According to r2SCAN, Cu2CdO4 in I4_1/amd, #141 (remark: doubtful) has a hole effective mass (harmonic mean over directions) of 1.813 m₀.
At the r2SCAN level, Be3Hg5S6Se2 in P3m1, #156 shows an enthalpy of formation of -0.4 eV per atom.
At the r2SCAN level, CsScS2 in P-3m1, #164 (remark: without LO-TO splitting) shows a highest Γ-point phonon frequency of 323 cm^-1.
At the BLYP level, PtSi4C4Sn in P3m1, #156 ((11-20) biaxial strain, ε∥ = +1.5%, ε⊥ = 0) shows a density of states within about 0.2 eV of the Fermi energy of 0.147 states/eV per atom, a strain energy of 6.822 meV atom⁻¹ and an average in-plane stress (σxx + σyy)/2 (tensile > 0) of 5.213 GPa.
According to LDA, CsAlH4 in F-43m, #216 has an average electron effective mass of 0.66 m₀.
According to PBEsol, LiTaRuPb in F-43m, #216 has a static εr of 42.
According to r2SCAN+D3(BJ), gamma-GaSe (+2% [1-100] uniaxial strain) has a theoretical bandgap energy of 1.3 eV. As measured, unstrained GaSe (R3m) has a band gap of 2.1 eV (Photoluminescence).
At the PBEsol level, Li2NaAuO in P4/mmm, #123 (remark: doubtful) shows a mean electronic dielectric constant ε∞ of 8.038 and a directionally averaged long-wavelength refractive index of 2.835.
According to LDA, Hf2TaS3Te3 in P3m1, #156 (remark: doubtful: it includes the strain energy of another functional's geometry) has an enthalpy of formation of -1.0 eV per atom.
At the MACE-MPA-0 (machine-learned potential) level, Rb2TlInO4 in P2/m, #10 (remark: without LO-TO splitting) shows a highest Γ-point phonon frequency of 422 cm^-1.
At the HSE06 level, La2O3 in Pbcn, #60 shows a theoretical bandgap energy of 5.4 eV. In experiments on La2O3 (P-3m1), the band gap is 6.0 eV (indirect, approximate).
According to HSEsol, K2NaAs in F-43m, #216 has a theoretical bandgap energy of 1.1 eV.
At the PBEsol level, B4PAsSb2 in R3m, #160 (remark: doubtful) shows a static εr of 11.
According to MS0, PdAu2Zn2 in R-3m, #166 (at a pressure of 3 GPa) has a theoretical bandgap energy of 0.0 eV.
At the PBEsol level, TlSbF6 in C2/m shows a lowest zone-centre optic mode frequency (negative when imaginary) of 21.64 cm^-1, a mean electronic dielectric constant ε∞ of 2.274 and a directionally averaged long-wavelength refractive index of 1.508.
At the PBEsol+SOC level, VPtSi in Pnma, #62 (remark: not the ground state) shows a magnetic moment of 0.3 μ_B/atom.
According to HSE06, SnHg4Se2Te3 in R3m, #160 has a density of states within about 0.2 eV of the Fermi energy of 0.228 states/eV per atom.
According to r2SCAN+SOC, Ra2LaMoO6 in Fm-3m (-1.5% biaxial strain in the (001) plane, other dimensions held) has a density of states within about 0.2 eV of the Fermi energy of 0.402 states/eV per atom, a strain energy of 8.005 meV atom⁻¹ and an average in-plane stress (σxx + σyy)/2 (tensile > 0) of -5.411 GPa.
According to r2SCAN, Ag2CdGeCl6 in R3, #146 has an enthalpy of formation of -0.9 eV per atom.
According to r2SCAN, HgAsP in R3m has a bulk elastic modulus of 24 GPa.
At the OFR2 level, Hf4Cr in I4/m (remark: doubtful: it includes the strain energy of another functional's geometry) shows an enthalpy of formation of 0.1 eV per atom.
According to r2SCAN+D3(BJ), Rb2SO2F4 in I4/mmm has an enthalpy of formation of -2.1 eV per atom.
At the PET-OMat-S (machine-learned potential) level, LaAgSe2 in P2/m shows a lowest zone-centre optic mode frequency (negative when imaginary) of 50.35 cm^-1.
According to PBEsol, BeCdHgZnS4 in Pm, #6 has an average electron effective mass of 0.16 m₀.
At the r2SCAN level, LaTaTe4 in Cmc21 shows a mass density of 6.913 g cm⁻³, an average nearest-neighbor distance of 2.837 Å, an a-axis lattice constant of 5.363 Å, a b lattice parameter of 20.19 Å, a lattice parameter c of 7.369 Å and a Te-site bond distance averaged over the first neighbor shell of 2.761 Å.
At the PBEsol level, dhcp Cu (remark: without LO-TO splitting) shows a highest Γ-point phonon frequency of 261 cm^-1.
According to PBEsol+D3, In2GaAlSb4 in R3m has an average volume per atom of 32 Å^3/atom.
At the MACE-MPA-0 (machine-learned potential) level, Cr2Mn3Al in P4/mmm, #123 (biaxial ε∥ = -1.5%, (001) plane) (remark: without LO-TO splitting) shows a highest Γ-point phonon frequency of 278 cm^-1.
At the r2SCAN level, NaIrF6 in R-3, #148 (+3% [1-100] uniaxial strain) shows a uniaxial stress (+ tensile, − compressive) of 0.281 GPa.
At the PBEsol level, ZnSiSe3 in R-3, #148 (remark: doubtful) shows a static εr of 15.
At the PBEsol level, B3GaP4 in P3m1, #156 (remark: without LO-TO splitting) shows a highest Γ-point phonon frequency of 750 cm^-1.
According to PET-OMAD-S (machine-learned potential), tetragonal TlInTe2 in I4/mcm, #140 (at a pressure of 3 GPa) has a mean κ_lat (T = 300 K) of 0.946 W/mK, a lattice contribution to the thermal conductivity normal to the c axis at 300 K of 0.752 W/mK, a phonon thermal conductivity along the c-axis at 300 K of 1.334 W/mK and a directionally averaged lattice thermal conductivity at 300 K without isotope scattering of 0.949 W/mK. Experiment gives TlInTe2 (I4/mcm) at ambient pressure a thermal conductivity of 0.5 W/(m K) (295 K).